Computed values

formula & space group & system & functional & remark & result & expt. \\
\hline
AlBNP & P3m1 & - & LDA & - & DOS near EF (about ±0.2 eV) 0.205 states/eV per atom & - \\
Ba3AsPO8 & R3m & under uniaxial strain of +3% in the [0001] direction & GGA-PBE & - & hole effective mass mh* harmonically averaged over directions 2.935 m0; E_strain 3.831 meV atom⁻¹; axial stress under uniaxial loading (tensile positive) 2.667 GPa & - \\
hafnium zirconium nitride (Hf3Zr4N7) & C2/m & (100)-plane biaxial strain: +2% & PET-OMat-S (machine-learned potential) & - & average volume per atom 12.2 Å³ per atom & - \\
tantalum molybdenum nitride (TaMo3N4) & R-3m & at p = 6 GPa & GGA-PBE & - & DOS near EF (about ±0.2 eV) 0.650 states/eV per atom & - \\
intermetallic GdGaAl4 & P6322 & - & PBE+U & - & a-axis length 5.512 Å; unit cell dimension c 17.30 Å & - \\
titanium tin sulfide (TiSn3S8) & R-3m & - & B3LYP & - & calculated lowest direct band-gap energy E_dir 1.745 eV & - \\
Na2PdI6 & I4/mmm & - & r2SCAN+rVV10 & - & average volume per atom 35.9 Å³ per atom & - \\
wurtzite InSb & - & - & GGA-PBEsol & - & average volume per atom 34.6 Å³ per atom & InSb (F-43m): volume = 33.85 Å³/atom (diffraction) \\
ZrSi2O6 & C222 & at the lattice parameters of GeSi2O6 & GGA-PBEsol & - & calculated energy gap 4.37 eV & - \\
intermetallic W7Re & C2/m & - & r²SCAN & - & density 19.39 g/cm^3; mean nearest-neighbor separation 2.732 Å; a-axis length 5.466 Å; lattice parameter b 8.937 Å; ∠(a, c) of the conventional cell 109.5 deg; mean bond length between the Re site and its 8 nearest neighbours 2.739 Å & - \\
MnGeO4 & Cmmm & - & MACE-MPA-0 (machine-learned potential) & not the ground state & bulk modulus K 182 GPa & - \\
potassium lithium tantalum oxide (KLiTa2O6) & R3 & under uniaxial strain of +2% in the [0001] direction & SevenNet-l3i5 (machine-learned potential) & doubtful & average volume per atom 13.0 Å³ per atom & - \\
SnGe7Se5Te3 & Pm & - & LDA & doubtful: it includes the strain energy of another functional's geometry & heat of formation -0.14 eV per atom & - \\
Ga4SbP3As2 & Cm & (001)-plane biaxial strain: -2% & PBEsol+D3(BJ) & doubtful: the gap is so narrow that the bands may be crossed or inverted & calculated energy gap 0.12 eV & - \\
sodium silver iodide (NaAg3I4) & P-43m & - & GFN1-xTB (tight binding) & - & hole effective mass mh* harmonically averaged over directions 0.729 m0; Voigt–Reuss–Hill shear modulus 6.88 GPa; isotropic Young's modulus in the Voigt–Reuss–Hill (VRH) scheme 19.34 GPa; elastic modulus C11 40.09 GPa; elastic modulus C12 30.92 GPa & - \\
trigonal K2GeF6 & - & - & r2SCAN+D3(BJ)-ATM & - & calculated energy gap 7.26 eV & - \\